r²SCAN+rVV10 gives indium hafnium bromide (In2HfBr6) [#148] a V/N of 31.5 Å3/atom.

r²SCAN+rVV10 predicts that barium tin oxide (Ba6Sn2O) [#14] has a V/N of 38.9 Å3/atom.

r²SCAN+rVV10 predicts that Ga2GeI8 [#12] has a V/N of 40.1 Å3/atom.

DFT (r2SCAN) predicts that Tm2Ni2In intermetallic [#65] has a V/N of 19.4 Å3/atom.

DFT (r2SCAN) gives NbZn5 intermetallic [#65] a V/N of 14.7 Å3/atom.

DFT (r2SCAN) gives La7MgInAl7O24 [#1] a V/N of 11.2 Å3/atom.

DFT (PBEsol) predicts that Y12Cu5In intermetallic [#71] has a V/N of 24.8 Å3/atom.

DFT (r2SCAN) gives strontium niobium oxide (Sr5Nb4O15) [#165] a V/N of 13.3 Å3/atom. When it is measured, the volume is 13.30 Å³/atom (293 K, diffraction).

DFT (r2SCAN) predicts that La15Ni20P20O10N [I4/m] (no spin) has a V/N of 16.1 Å3/atom.

DFT (r2SCAN) predicts that Ba2DyCu3O7 [Pmmm] has a V/N of 13.2 Å3/atom.

r²SCAN+U predicts that magnesium iron vanadium oxide (Mg3Fe4V6O24) [#2] has a V/N of 12.5 Å3/atom.

DFT (r2SCAN) gives Mg32MoPt16Sn15 intermetallic [#1] a V/N of 19.3 Å3/atom.

r²SCANh predicts that YTa3N6 [P21/m] has a V/N of 11.3 Å3/atom.

DFT (r2SCAN) gives iron germanide (Fe5Ge2) [#166] a V/N of 12.1 Å3/atom.

hybrid DFT (HSE06) predicts that barium copper hafnium selenide (Ba2Cu2HfSe5) [#12] has a V/N of 25.4 Å3/atom.

r²SCAN+U predicts that V2SiO4 [C2/m] has a V/N of 9.8 Å3/atom.